Simulation summary

CoPt2PdSi4 [Pm] was studied in PBEsol, where its theoretical density equals 9.994 g/cm^3, its avg. NN distance rNN equals 2.351 Å, its length of lattice vector a equals 5.419 Å, its lattice parameter b equals 3.465 Å, its unit-cell edge length c equals 5.910 Å and its lattice angle β of the conventional cell equals 90.45 deg.

InAl4N4As [I-4] was studied in PBEsol, where its mh* (harmonic average over directions) equals 1.877 m_0, its Hill shear modulus equals 76.21 GPa, its VRH Young's modulus equals 195.4 GPa, its C11 equals 223.8 GPa and its C12 equals 96.34 GPa.

Within SCAN, Al5B2P2As5 [R3m] is found to have a calculated band-gap energy of 0.66 eV.

tin disulfide [R-3m] was studied in DD-PBE0, where its calculated band-gap energy equals 2.14 eV. When SnS2 (P-3m1) is measured, the band gap is 2.34 eV (indirect absorption edge at 5-300 K).